Computed values

When Se4TaV (space group P-6m2) ((0001) in-plane biaxial strain of +1.6%) is calculated with PBE+rVV10L, the magnetic moment is 0.15 μB/atom.

In the lab, Sr2TiO4 (I4/mmm) at ambient pressure shows a band gap of 3.52 eV (powder, 295 K, diffuse reflectance). When Ruddlesden-Popper Sr2TiO4 (space group I4/mmm) (at 4 GPa) is calculated with PBEsol, the computed band gap is 2.00 eV.

We ran MEAM (force field) on 15R-CSi (space group R3m) ((0001) in-plane biaxial strain of +0.5%) and found that its energy relative to the unstrained cell is 0.964 meV/atom and its mean in-plane stress, positive in tension is 2.971 GPa.

We ran PET-OMat-S (machine-learned potential) on CoPtSi2 (space group P2_1) and found that its shear modulus (Hill average) is 38.72 GPa and its Young's modulus (Hill average) is 108.8 GPa.

When MgO3Zn2 (space group R3) ((0001) in-plane biaxial strain of +0.8%) is calculated with MACE-MPA-0 (machine-learned potential), the volume is 12.4 Å³/atom.

We ran r2SCAN on rutile GeO2 (P = 12 GPa) and found that its electron effective mass is 0.28 m_e.

When ordered ZnS0.875Se0.125 (space group P3m1) (P = 20 GPa) is calculated with PBEsol, the lattice constant a is 3.591 Å, the lattice constant c is 23.57 Å, the density is 5.213 g/cm³, the mean distance to the nearest neighbour is 2.195 Å, the shortest distance from Se to its first shell of neighbours is 2.273 Å and the longest distance from Se to its first shell of neighbours is 2.289 Å.

When ordered ZnS0.75Te0.25 (space group Cm) is calculated with PBE, the volume is 22.6 Å³/atom.

We ran PBEsol on AgAuIn2Sn6 (space group C2) (using the AuCuIn2Sn6 cell parameters) and found that its mean distance to the nearest neighbour is 2.818 Å and its mean distance from the Ag site to its 8 nearest neighbours is 2.834 Å.

Experiment gives HGaO2 (α, Pnma) an optical gap of 5.27 eV (direct allowed transition, sol-gel dip-coated film on quartz, UV-VIS absorption). We ran HSE06@PBE on HGaO2 (space group Pa-3) and found that its computed smallest direct gap is 3.969 eV.

We ran PBE on As10Fe10NaSr4 (space group I4/m) and found that its lattice constant a is 8.831 Å and its lattice constant c is 11.66 Å.

When Ag2PdSn (space group Pmm2) is calculated with PBE, the density is 10.05 g/cm³, the mean distance to the nearest neighbour is 2.881 Å, the lattice constant a is 4.757 Å, the lattice constant b is 6.167 Å, the lattice constant c is 4.967 Å and the mean distance from the Pd site to its 12 nearest neighbours is 2.954 Å.

When Sb (space group Fm-3m) is calculated with PBEsol+D3, the density of states within about 0.2 eV of the Fermi level is 0.673 states/eV per atom and the mean Fermi velocity is 14.39 10⁵ m/s.

We ran PBE on CaO2SZr (space group P4/mmm) and found that its electron effective mass is 0.46 m_e.

We ran PBE on Cr4FeMgO8 (space group Imm2) (uniaxial strain ε = +1.5% along [100]) and found that its largest spin moment on one atom is 3.434 μB, its energy relative to the unstrained cell is 1.287 meV/atom and its uniaxial stress, positive in tension is 2.889 GPa.

When InN3Sc2 (space group Immm) (P = 6 GPa) is calculated with PBE, the volume is 11.7 Å³/atom.

Measurements on O2Sn (P42/mnm) find a band gap of 3.6 eV (n-type). When O2Sn (space group C2) is calculated with HSE06@PBE, the computed smallest direct gap is 4.078 eV.

We ran PBEsol on Pt3Ni4 (space group C2/m) (no spin) and found that its volume is 12.5 Å³/atom.

When CGePb2 (space group R3m) is calculated with PBEsol, the density of states within about 0.2 eV of the Fermi level is 0.254 states/eV per atom and the mean Fermi velocity is 5.690 10⁵ m/s.

We ran PET-MAD-S 1.6 (machine-learned potential) on ordered Mo0.5W0.5O3 (space group P4mm) and found that its volume is 14.1 Å³/atom.

When CoGa5Hf (space group P4/mmm) (+1% biaxial strain parallel to (001), zero out-of-plane strain) is calculated with optB88-vdW, the density of states within about 0.2 eV of the Fermi level is 0.399 states/eV per atom, the energy relative to the unstrained cell is 2.381 meV/atom and the mean in-plane stress, positive in tension is 2.156 GPa.

When Ba4O15PbTi5 (space group P4/mmm) (uniaxially strained by -1.5% along [110], zero transverse strain) is calculated with r2SCAN, the computed smallest direct gap is 2.336 eV.

We ran PBEsol on P2RbSb (space group Fd-3m) (using the CsSbP2 cell parameters) and found that its density of states within about 0.2 eV of the Fermi level is 0.868 states/eV per atom.

When AuCuSn8 (space group C222) (+1% biaxial strain parallel to (001), zero out-of-plane strain) is calculated with optB88-vdW, the density of states within about 0.2 eV of the Fermi level is 0.474 states/eV per atom, the energy relative to the unstrained cell is 1.948 meV/atom and the mean in-plane stress, positive in tension is 1.159 GPa.